Simulation summary

Q: What does LDA (VWN) give for CdCl2-type CoCl2 in R-3m (+1.6% uniaxial strain along [11-20])?
A: The calculated energy band gap is 0.00 eV.
In the lab, unstrained CoCl2 (R-3m) shows an optical gap of 3.35 eV (single crystal, charge-transfer absorption edge).

Task: estimate the PBEsol result for KCuI<sub>3</sub> in P6<sub>3</sub>/mmc.
Answer: heat of formation -0.77 eV per atom